Simulation summary

Calculations on V5Ga2C3 (R-3m) with LDA yield an incompressibility of 221 GPa.

With band alignment in G0W0 (on r²SCAN's bands), we obtain for the (1 0 1) face of BaBiO(BO3) (Pnma) a G0W0 ionization potential of the most stable surface of 7.20 eV and a G0W0 electron affinity of 1.55 eV.

With r²SCAN, we obtain for SnAsTe3 (R3m) a calculated bandgap energy of 0.0 eV.

With r²SCAN+rVV10, we obtain for Tl2ZnSnS4 (I-42m) a formation energy from the elements of -0.6 eV/atom.

With r²SCAN, we obtain for Ni2ZnGe2 (P-3m1) a ρ of 7.95 g/cm^3, a formation energy with respect to competing phases of 26 meV per atom, an E_coh of 3.91 eV/atom and a DOS(EF) of 0.23 per eV per atom.

With r²SCAN, we obtain for RuAsTe (P21/c) (elements: metals) a formation energy E_f of the most favorable swap defect between two different elements of 0.60 eV.

Calculations on the (001) surface of Nd5CSe4 (I4/m) with r²SCAN yield a r2SCAN energy change on adsorption of N2 without dissociation of -0.86 eV.

Calculations on Ni2FeSbO6 (R3) with r²SCAN+U yield a calculated Eg^dir of 2.38 eV and a calculated SOC-corrected band gap of 2.34 eV.

Calculations on a dilute Pt solute in Co3Ir5 (C2/c) with r²SCAN yield a Pt solution enthalpy of -0.10 eV, a heat of solution of platinum at its solubility limit of 0.37 eV and a misfit volume of Pt of 1.1 Å^3.

Calculations on PbIBr (Pnma) with r²SCAN+rVV10 yield a formation energy from the elements of -0.9 eV/atom.

With band alignment in G0W0 (on r²SCAN's bands), we obtain for palmierite-type Ba3Nb2O8 (10-11) (remark: edges about 1.4 eV deeper on a face of like energy) a G0W0 ionization potential of the most stable surface of 6.27 eV and an EA (G0W0, most stable surface) of -0.49 eV.

Calculations on TaIrTe4 (Pmn21) with r²SCAN+rVV10 yield an average volume per atom of 27 A^3/atom.

In the lab, Ba2CoWO6 (Fm-3m) shows an optical gap of 2.6 eV (single crystal, surface photovoltage at room temperature). With r²SCAN, we obtain for Ba2CoWO6 (Fm-3m) a calculated bandgap energy of 1.1 eV.

With the study of a defect (r²SCAN+rVV10, against HSE06's band edges), we obtain for interstitial hydrogen (H_i) in alpha-SnF2 (C2/c) a defect formation energy (DFE) with EF at the center of the band gap, under defect-favoring growth conditions of 1.52 eV.

Calculations on Ag8Ga7MoO16 (10-11) (R-3m) with r²SCAN yield a specific surface energy of 1.1 J m⁻².

Calculations on Mg8V5O16 (P1) with r²SCAN yield a maximum local moment m_max of 1.46 Bohr magnetons, a magnetization of 0.04 T and a FM stabilisation energy against the most favourable competing order of -16 meV per magnetic atom.